Computed values

GLLB-SC run on AlBAs2 (R3m), +3.6% uniaxial strain along [1-100] finished: mh* (harmonic average over directions) = 0.184 m0
PBE run on Co3NiSi4 (R3), under uniaxial strain of -3% in the [1-100] direction finished: unit-cell edge length c = 7.793 Å, density ρ = 6.657 g cm⁻³, mean nearest-neighbor separation = 2.305 Å, minimum first-shell coordination distance d_min of Si = 2.271 Å, longest Si bond length in the first coordination shell = 2.805 Å, average lateral strain = 0.881 %
SevenNet-l3i5 (machine-learned potential) run on Cd2ZnS2Se (P3m1) finished: cell volume per atom = 25.3 A^3/atom
LDA run on Hf3SSe4Te (P3m1) finished: density of states N(E) averaged over approximately EF ± 0.2 eV = 0.139 states/eV per atom
r2SCAN run on hexagonal lithium peroxide (P6_3/mmc), under uniaxial strain of +0.5% in the [11-20] direction (remark: doubtful) finished: mh* (harmonic average over directions) = 2.750 m0
GFN1-xTB (tight binding) run on ordered Sn0.125Si0.375Ge0.5 (P3m1), biaxial ε∥ = -1%, (11-20) plane finished: computed energy band gap = 0.00 eV
LDA run on ordered Sc0.5In0.5N (R-3m) finished: static relative permittivity = 41.1
PBEsol run on ordered Si0.5Ge0.5 (P3m1) finished: incompressibility = 81 GPa
r2SCAN run on B-tantalum pentoxide, ε_biax = +2.25% in the (010) plane, all other strains zero finished: computed smallest valence-to-conduction band gap at the same k-point = 3.517 eV [experimental value: unstrained Ta2O5 (Amm2): band gap = 4.0 eV (powder, diffuse reflectance)]
WC run on triiron aluminide (Fm-3m) finished: magnetization M = 1.48 μB per atom [experimental value: saturation moment per atom = 1.3 μB]
r2SCAN run on HfSnSeS3, sheet finished: computed energy band gap = 0.53 eV
LDA run on Mn2ZnTe3 (P-3m1), under uniaxial strain of -1% in the [0001] direction finished: magnetization M = 1.23 μB per atom
PBE run on CaHfO2S (P4/mmm), at 6 GPa (remark: without LO-TO splitting) finished: highest optical phonon frequency at Γ = 587 cm-1
PBEsol run on MnCoPtNi (Pmmm) finished: a-axis length = 3.586 Å, unit-cell parameter b = 3.616 Å, unit-cell edge length c = 3.679 Å, density ρ = 12.80 g cm⁻³, mean nearest-neighbor separation = 2.546 Å, minimum first-shell coordination distance d_min of Pt = 2.546 Å
HSE06@PBE run on WMoS2Se2 (P3m1), -2.4% biaxial strain in the (0001) plane finished: computed energy band gap = 1.16 eV [experimental value: WMoS2Se2 (alloy, P63/mmc): optical gap = 1.74 eV (nanostructure, UV-Vis absorbance)]
PBE run on PtZnGe2 (P-3m1) finished: cell volume per atom = 18.7 A^3/atom
PBE+D3(BJ) run on NaAlTe2 (Amm2) finished: formation energy from the elements = -0.43 eV/atom
PET-OMat-S (machine-learned potential) run on ordered Al0.5Ga0.5As (Pmn2_1) finished: arithmetic mean of the Voigt and Reuss shear moduli = 39.46 GPa, isotropic Young's modulus in the Voigt–Reuss–Hill (VRH) scheme = 97.95 GPa
PBE run on MgCdHg2Se4 (Pmm2) finished: cell volume per atom = 29.5 A^3/atom
PBE run on tetragonal strontium hafnate, under uniaxial strain of +1.5% in the [100] direction (remark: without LO-TO splitting) finished: highest optical phonon frequency at Γ = 799 cm-1
PBE run on Ti2Ga2SnGe (P4mm), biaxial ε∥ = -2.4%, (001) plane finished: density of states N(E) averaged over approximately EF ± 0.2 eV = 0.548 states/eV per atom
LDA run on SiWO5 (I4mm) (remark: doubtful: it includes the strain energy of another functional's geometry) finished: formation energy from the elements = -2.50 eV/atom
LDA run on ScB3N4 (P-6m2), fixed AlB3N4 cell finished: density of states N(E) averaged over approximately EF ± 0.2 eV = 0.145 states/eV per atom
PBEsol run on Cd2ZnTe3 (Imm2), biaxial ε∥ = -2%, (010) plane finished: a-axis length = 4.388 Å, unit-cell parameter b = 13.71 Å, unit-cell edge length c = 6.240 Å, density ρ = 5.954 g cm⁻³, mean nearest-neighbor separation = 2.674 Å, minimum first-shell coordination distance d_min of Zn = 2.619 Å